Calculated properties

Q: What does r2SCAN meta-GGA give for Ti2CSb [R-3m]?
A: The average volume per atom is 15.2 Å³ per atom.

In experiments on Bi2WO6 (Pca21), the volume is 13.55 Å³/atom (diffraction).
Q: What does r2SCAN meta-GGA give for Bi2WO6 [C2]?
A: The average volume per atom is 14.1 Å³ per atom.

Task: estimate the r2SCAN+rVV10 result for CsTaN2 [I-42d].
Answer: crystallographic density Dx 6.79 g/cm³, ΔE vs. competing phases -255 meV atom⁻¹ and E_coh 5.85 eV/atom

Q: What does the study of doping limits (r2SCAN, against HSE06's band edges) give for CaGe2S2 [P-3m1]?
A: The lowest Fermi level attainable by p-type doping, referenced to the VBM is -0.75 eV and the CBM energy minus n-type Fermi-level pinning energy is -1.08 eV.

Q: What does r2SCAN meta-GGA give for Nb4RuPt3 [I4/mmm]?
A: The calculated bandgap is 0.00 eV.

Task: estimate the HSE06 hybrid DFT result for Cs3Rb(SO4)Te [Pmc21].
Answer: formation enthalpy -1.69 eV/atom

Task: estimate the r2SCAN meta-GGA result for Sc4Hf8Ta4C15 [P2/m].
Answer: bulk modulus K 228 GPa

Task: estimate the the study of doping limits (r2SCAN, against HSE06's band edges) result for Li2CdGeO4 [I-42m].
Answer: lowest Fermi level attainable by p-type doping, referenced to the VBM 1.38 eV and CBM energy minus n-type Fermi-level pinning energy -0.06 eV

Task: estimate the r2SCAN+D4 result for LiC6H4O3N·H2O [P21/c].
Answer: formation enthalpy -0.57 eV/atom

Q: What does r2SCAN+rVV10 give for the TlY2Cl7 (11-2) surface [P21/c]?
A: The surface formation energy is 0.26 J/m^2.

Task: estimate the r2SCAN+rVV10 result for Sc6PbB10Bi [P3m1].
Answer: formation enthalpy -0.78 eV/atom

Q: What does r2SCAN meta-GGA give for MnPt2Zn2Al2 [R-3m]?
A: The formation enthalpy is -0.71 eV/atom.

Q: What does r2SCAN meta-GGA give for the beta-ThAs2 (001) surface?
A: The adsorption energy of intact NH3 (r²SCAN) is -0.93 eV.

When Sb2Se3 (orthorhombic, Pnma) is measured, the smallest direct gap is 1.17 eV (298 K) and the band gap is 1.2 eV.
Q: What does HSE06 hybrid DFT give for Sb2Se3 [P21/c]?
A: The calculated minimum direct band gap is 1.62 eV and the calculated band gap with SOC is 1.41 eV.

Task: estimate the r2SCAN+rVV10 result for BiAl(BO3)2 [C2].
Answer: formation enthalpy -2.49 eV/atom

Q: What does r2SCAN+rVV10 give for MgAl2SnSb4 [I-4]?
A: The bulk modulus K is 49 GPa.

Q: What does r2SCAN+rVV10 give for Cs2Hf6P3Te6 [P-31m]?
A: The magnetization M is 0.00 μB/atom.

Q: What does HSE06 hybrid DFT give for Zn2PdO3 [P42/mmc]?
A: The formation enthalpy is -1.18 eV/atom.

Q: What does r2SCAN+U+rVV10 give for La5W2O12 [C2/m] (remark: the magnetic order is undecided)?
A: The largest local moment is 0.18 μ_B, the magnetic polarization J is 0.04 T and the energy of the lowest non-ferromagnetic order relative to the ferromagnetic state is 0.0 meV per magnetic atom.

Q: What does r2SCAN meta-GGA give for AgPd7O12 [P2/m]?
A: The average volume per atom is 11.3 Å³ per atom.

Q: What does the study of a defect in HSE06 (with r2SCAN's lattice and size correction) give for Ni on Ti's site in ZnInAlTiN4 [Pc]?
A: The HSE06 donor ionization energy is 3.13 eV, the HSE06 acceptor ionisation energy of the defect, measured from the top of the valence band is 0.96 eV and the HSE06-calculated depth ΔE of the deepest defect level from the closer of Ec and Ev is 0.96 eV.

Q: What does r2SCAN+rVV10 give for AsP14S2 [Pc]?
A: The sliding barrier ΔE_slide is 1.06 meV Å⁻².

Q: What does r2SCAN+D4 give for GeTa2MoO7(AsO4)2 [P2/c]?
A: The magnetization M is 0.00 μB/atom.

Task: estimate the the study of a defect (r2SCAN+rVV10, against HSE06's band edges, with one trapped carrier's self-interaction removed) result for the point defect Sb_{Se} in MgSnSe2 [Pnma].
Answer: formation energy of the defect with the Fermi level at mid-gap, under growth conditions that favour it 1.25 eV